DFT results

formula	space group	case	functional	remark	result	observed
WScMnLiO6	R3	ion: O, by: vacancy, directions: 1	HSE06 (on a learned potential's structures, which DFT didn't relax again where its forces were small, with any size correction from that potential's own relaxations, and in HSE06's lattice)	here with no correction for the supercell's size	HSE06 migration energy for vacancy-mediated O diffusion along the most favorable pathway 0.97 eV	-
CrAsO3	Pnma	-	r²SCAN+U	-	B0 164 GPa	-
Ni5BeB2	I4/mcm	-	the RPA on formation and cohesion (on r²SCAN's orbitals)	-	formation energy in the random phase approximation -0.23 eV per atom; cohesive energy E_coh from ACFDT-RPA 4.69 eV per atom	-
Ni8OSe15	P1	-	r²SCAN	-	average volume per atom 18 Å³ per atom	-
AsP3S6	P-1	-	HSE06+D3	-	enthalpy of formation -0.2 eV per atom	-
Al2La2CaLi4N6	C2/m	-	HSE	-	average volume per atom 13 Å³ per atom	-
GaNi	Cmcm	-	r²SCAN	-	average volume per atom 12 Å³ per atom	GaNi (Pm-3m): volume = 12.02 Å³/atom (diffraction)
RuMg5Cs6Br18	P-31m	-	r²SCAN+rVV10	-	total magnetic moment per atom 0.0 μB/atom	-
ordered Ge0.25Si0.75	I-42d	-	the study of doping limits (r²SCAN+rVV10, against HSE06's band edges)	-	p-type doping limit above the VBM -1.45 eV; n-type doping limit below the conduction band minimum -1.02 eV	-
GeS2	P-4c2	-	r²SCAN+D4	-	average volume per atom 24 Å³ per atom	GeS2 (I-42d): volume = 22.88 Å³/atom (diffraction)
Hf3Sc4S12	C2/m	-	r²SCAN+rVV10	-	total magnetic moment per atom 0.0 μB/atom	-
Ti5Mg2N8	C2/m	-	r²SCAN	-	crystallographic density Dx 4.34 g/cm3; energy above the lowest-energy combination of other phases 43 meV atom⁻¹; E_coh 5.93 eV per atom	-
Pd3Te2	Cmcm	-	r²SCAN	-	calculated Eg 0.0 eV	-
Zr8ON8	P3m1	-	r²SCAN	-	average volume per atom 12 Å³ per atom	-
R-Nb2O5	C2/m	-	G0W0 from r²SCAN	-	calculated G0W0 band gap 3.93 eV	Nb2O5 (phase not stated): band gap = 3.49 eV
TiHfGa4Ba8Te2O24	R-3m	-	r²SCAN	-	crystallographic density Dx 6.88 g/cm3; energy above the lowest-energy combination of other phases 9 meV atom⁻¹; E_coh 5.43 eV per atom	-
Ga2BeN2	P3m1	-	HSE	-	calculated Eg 2.1 eV	-
SnSi2N4	Fd-3m	-	r²SCAN	-	average volume per atom 10 Å³ per atom	-
B6Sb	P-3m1	-	r²SCAN	-	crystallographic density Dx 3.49 g/cm3; energy above the lowest-energy combination of other phases 131 meV atom⁻¹; E_coh 5.54 eV per atom	-
Al2CuRu	P4/mmm	-	r²SCAN	-	average volume per atom 13 Å³ per atom	-
CsSeH	P2_1/m	-	HSE	-	total magnetic moment per atom 0.0 μB/atom	-
MgGeN2	I-42d	ion: Cu, by: interstitial, directions: 1	r²SCAN (on a learned potential's structures, which DFT didn't relax again where its forces were small, with any size correction from that potential's own relaxations)	-	migration energy Em of Cu_i along the easiest route 0.92 eV	-
AlTiAu2	Fm-3m	-	r²SCAN	-	B0 157 GPa	-
hexagonal-diamond Ge	-	-	r²SCAN	-	calculated Eg 0.1 eV	-
Be2PCl	Pna21	(110) surface	r²SCAN	-	surface energy σ 0.5 J/m²	-
ScMo2N3	R32	(01-12) surface	r²SCAN	-	surface energy σ 2.6 J/m²	-
V7S12	C2/m	-	r²SCAN	-	enthalpy of formation -1.1 eV per atom	-
PbCu2Ni4V	I-4m2	-	r²SCAN	-	total magnetic moment per atom 0.0 μB/atom	-
Sn7Ga31TcSb16AsTe8	Cm	-	r²SCAN+rVV10	-	total magnetic moment per atom 0.1 μB/atom	-
Ni3CoSi6P2	R-3m	hydrogen interstitial defect (H_{i})	r²SCAN	-	ΔM_tot of the cell on adding one H atom 0.00 μ_B	-
SnPtLi2	F-43m	-	r²SCAN+rVV10	-	B0 92 GPa	-
SrGeO3	Pm-3m	-	r²SCAN	-	modulus of elasticity in shear 136 GPa; elastic modulus 331 GPa	-